Simulation summary

At the DFT-PBEsol level, ScZn2SbO6 [R3] (+2.4% uniaxial strain along [0001]) (remark: without LO-TO splitting) shows a top optical phonon of 687 cm-1.
According to v2-sregTM, ordered Mg0.25Zn0.75O [I-42m] has a theoretical band gap of 1.37 eV. Experiment gives Mg0.25Zn0.75O (alloy, wurtzite, P63mc) a band gap of 3.8 eV (film, 300 K, optical absorption).